Compound, Symmetry, System, Functional, Result, observed
smithite (AgAsS₂), -, (001) surface, r²SCAN+rVV10, semilocal electron affinity 3.79 eV; semilocal ionisation energy 5.47 eV, -
Ag₂HgGeTeS₃, P1, -, r²SCAN+rVV10, energy of formation -0.22 eV per atom, -
beta-CdP2, P43212, -, HSE06, calculated band gap 2.14 eV, "band gap 2.02 eV (single crystal, 293 K)"
rock-salt MnN, -, "neutral missing N atom, N-rich", r2SCAN, defect formation energy 0.75 eV, -
cubic BAs, -, -, r2SCAN, electronic permittivity by r2SCAN 9.30, -
orthorhombic GeS, -, "scheme: MBD-FI, parts: layers", HSE06+MBD-FI, exfoliation energy in HSE06+MBD-FI 30.3 meV/Å², -
Rh₂TaGa, Fm3̄m, (211) surface, r2SCAN, surface energy 1.65 J/m², -
URh3B, Pm-3m, -, r2SCAN, volume 14.9 Å³ per atom, -
cubic SrSnO₃, -, -, r2SCAN, shear modulus 102 GPa; Young's modulus 254 GPa, -
Zr3InN, Cmcm, -, "r²SCAN, from the Fermi surface", mean plasma frequency 3.55 eV, -
Ca₂GaPN₄, Pmn2₁, -, r2SCAN, volume 13.1 Å³ per atom, -
CuIn₂Se₄, Fd3̄m, -, r²SCAN+rVV10, density 6.10 g/cm³; energy above competing phases 47 meV/atom; cohesive energy 3.39 eV/atom; states at Fermi level 0.54 per eV per atom, -
Mg₈Hg₁₆Cd₇SnS₃₂, I4̄2m, (114) surface, r2SCAN, surface energy 0.32 J/m², -
ordered Ga₀.₂₅Al₀.₇₅N, Pm, C substitutional on N, "the study of a defect (r²SCAN, against HSE06's band edges)", "defect's formation energy in mid-gap, under the growth that favours it 2.70 eV", -
Ba₃Ru₂O₉, R3̄m, -, r2SCAN, "gain of a non-collinear order over the lowest collinear one 0.0 meV per magnetic atom; gain of a non-collinear order with the crystal held 0.0 meV per magnetic atom; gain of a non-coplanar order over the lowest flat or collinear one 0.0 meV per magnetic atom; gain of the lowest order found, collinear or not, over the try's own 0.0 meV per magnetic atom; net moment per magnetic atom with spins free to turn 0.00 μB; magnetisation with spins free to turn 0.00 T", -
Ca₈Ge₇AsO₂₄, P1̄, -, r²SCANh, energy of formation -2.40 eV per atom, -